Y2HfNiCu2Al3 in Amm2, no. 38 by GGA-PBEsol -> V/N 17.4 Å³/atom
K2LiAgThO4 in Cm by r2SCAN+D4 -> V/N 16.5 Å³/atom
Mg3RhCu2 in P-3m1, no. 164 by PET-OMat-S (machine-learned potential) -> V/N 15.4 Å³/atom
Hf4CoAl in I422, no. 97 by mBEEF -> V/N 18.2 Å³/atom
BeO in P42/mnm, +1% uniaxial strain along [110] by MS0 -> V/N 7.1 Å³/atom; vs measured: unstrained BeO (P42/mnm): volume 6.97 Å³/atom (diffraction)
TiNiCuAl in F-43m, no. 216 by HSE -> V/N 13.0 Å³/atom
LuCuSi in P63mc, no. 186, +3% equibiaxial strain in (0001) by DFT-LDA -> V/N 16.7 Å³/atom; vs measured: unstrained LuCuSi (P63/mmc): volume 17.33 Å³/atom (diffraction)
GaAl3Sb3As in Pmm2, no. 25 by GGA-PBEsol -> V/N 27.4 Å³/atom